DFT results

Q: What does DFT (PBEsol) give for In₄SbAs₂P (P4̄2m, No. 111) (-2% equibiaxial strain in (110))?
A: The energy relative to the unstrained cell is 7.448 meV/atom and the mean in-plane stress, positive in tension is -2.042 GPa.

Q: What does SevenNet-l3i5 (machine-learned potential) give for BaPbHf2O6 (Pmm2)?
A: The bulk modulus is 143 GPa.

Q: What does PET-OMat-S (machine-learned potential) give for Al2AsSb (P3m1)?
A: The bulk modulus is 56 GPa.

Task: estimate the MACE-MPA-0 (machine-learned potential) result for LaYAl₂O₆ (R32, No. 155).
Answer: volume 10.8 Å³ per atom

Q: What does DFT-LDA give for bismuth tellurochloride (P6₃mc, No. 186) (+1.5% strain applied along the [0001] axis)?
A: The electron effective mass is 0.18 electron masses.
Experimentally, BiTeCl (P63mc) has an electron mass of 0.2 m_e (doped, in the basal plane, Shubnikov-de Haas oscillations).

Q: What does AM05 give for CdCrMnO4 (C2/c) (+5.4% shear strain between [100] and [010])?
A: The largest spin moment on one atom is 3.579 μB.

Task: estimate the WC result for Ta₂NbCN₂ (P3m1, No. 156).
Answer: density of states within about 0.2 eV of the Fermi level 0.394 states/eV per atom

Q: What does r2SCAN meta-GGA give for cubic calcium ruthenium trioxide (Pm3̄m, No. 221) (constrained to the SrRuO₃ lattice)?
A: The density of states within about 0.2 eV of the Fermi level is 0.239 states/eV per atom, the spin polarisation near the Fermi level is -60.40 % and the largest spin moment on one atom is 1.644 μB.